With LAK, we obtain for Co2Ni2AsP3 in No. 25 a density of states N(E) averaged over approximately EF ± 0.4 eV of 0.512 states/eV per atom.
With LDA, we obtain for a neutral vacant Ti site in TiMoAlC in No. 187 (cell size N_atoms = 32) a density of states N(E) averaged over approximately EF ± 0.4 eV of 0.513 states/eV per atom.
With PBEsol, we obtain for Mo3ReS8 in No. 25 a density of states N(E) averaged over approximately EF ± 0.4 eV of 0.237 states/eV per atom.
Calculations on a 2D slab of Hf3VSe8 with optB88-vdW (remark: doubtful) yield a density of states N(E) averaged over approximately EF ± 0.4 eV of 0.420 states/eV per atom.
Calculations on a neutral vacant Sn site in SnGe6Si in No. 156 (cell size N_atoms = 32) with GFN1-xTB (tight binding) yield a density of states N(E) averaged over approximately EF ± 0.4 eV of 0.309 states/eV per atom.
Calculations on O on the N site (site 4 of 4) in WMoN2 in No. 156 (x_O = 6.25%) with WC yield a density of states N(E) averaged over approximately EF ± 0.4 eV of 0.408 states/eV per atom.
Calculations on famatinite-type Cu3AsSe4 with PBEsol yield a density of states N(E) averaged over approximately EF ± 0.4 eV of 0.392 states/eV per atom.
With LDA, we obtain for Nb8C5N in No. 65 a density of states N(E) averaged over approximately EF ± 0.4 eV of 0.419 states/eV per atom and a formation energy referenced to the I4/mmm phases of Nb4N3 and Nb4C3 of 3.119 meV atom⁻¹.
With PBE, we obtain for Y2Al2GeSi in No. 12 a density of states N(E) averaged over approximately EF ± 0.4 eV of 0.315 states/eV per atom.
With WC, we obtain for Br substituting for S (4-fold site) in covellite CuS in P63/mmc (16.7% Br) (remark: doubtful) a density of states N(E) averaged over approximately EF ± 0.4 eV of 0.568 states/eV per atom.
Calculations on Sr on the La site in LaY3Se4 in No. 221 (x_Sr = 12.5%) with LDA yield a density of states N(E) averaged over approximately EF ± 0.4 eV of 0.504 states/eV per atom.
With PBEsol, we obtain for Bi on the W site in NbWSe4 in No. 187 (on 1 of 4 sublattice sites) (remark: doubtful) a density of states N(E) averaged over approximately EF ± 0.4 eV of 0.575 states/eV per atom.
Calculations on NbWS2Te2 in No. 187 with optB88-vdW (remark: doubtful) yield a density of states N(E) averaged over approximately EF ± 0.4 eV of 0.531 states/eV per atom.
Calculations on Al on the Si site in B1 silicon carbide (x_Al = 6.25%) with r2SCAN (remark: doubtful) yield a density of states N(E) averaged over approximately EF ± 0.4 eV of 0.137 states/eV per atom.
Calculations on Mg3PSb in No. 67 with PBEsol yield a density of states N(E) averaged over approximately EF ± 0.4 eV of 0.214 states/eV per atom.
With r2SCAN, we obtain for a neutral Hf vacancy in HfTe2 in P-3m1 (27-atom cell) a density of states N(E) averaged over approximately EF ± 0.4 eV of 0.343 states/eV per atom.
Calculations on N on the C site (next to 2 Mo and 4 Ti) in TiMoC in No. 119 (x_N = 25%) with LDA yield a density of states N(E) averaged over approximately EF ± 0.4 eV of 0.679 states/eV per atom.
Calculations on Cd substituting for Al (3-fold site) in NiAl3 in R-3m (3.7% Cd) with PBE yield a density of states N(E) averaged over approximately EF ± 0.4 eV of 0.353 states/eV per atom.
With r2SCAN, we obtain for fcc nickel a density of states N(E) averaged over approximately EF ± 0.4 eV of 1.187 states/eV per atom, a spin polarisation in the vicinity of the Fermi level of -77.28 % and a largest atomic spin magnetic moment of 0.862 Bohr magnetons. In experiments on Ni (Fm-3m), the ordered moment is 0.62 μB (for Ni, neutron scattering).
With LAK, we obtain for TaNbC2 in P4/mmm a density of states N(E) averaged over approximately EF ± 0.4 eV of 0.321 states/eV per atom and a formation energy referenced to the Fm-3m phases of TaC and NbC of -3.725 meV atom⁻¹.
With PBEsol, we obtain for a neutral N interstitial in BaSn3 in P63/mmc (24-atom cell) a density of states N(E) averaged over approximately EF ± 0.4 eV of 0.420 states/eV per atom.
Calculations on Li on the Ni site (site 4 of 4) in MnFe2Ni9 in No. 123 (x_Li = 11.1%) with r2SCAN yield a density of states N(E) averaged over approximately EF ± 0.4 eV of 0.487 states/eV per atom, a spin polarisation in the vicinity of the Fermi level of -43.22 %, a total spin magnetic moment of the cell of 14.95 Bohr magnetons and a largest atomic spin magnetic moment of 3.709 Bohr magnetons.
Calculations on WSiGe in No. 59 with PBE yield a density of states N(E) averaged over approximately EF ± 0.4 eV of 0.205 states/eV per atom.
Calculations on Ta3MoSe8 in P1 with LDA (remark: doubtful) yield a density of states N(E) averaged over approximately EF ± 0.4 eV of 0.574 states/eV per atom.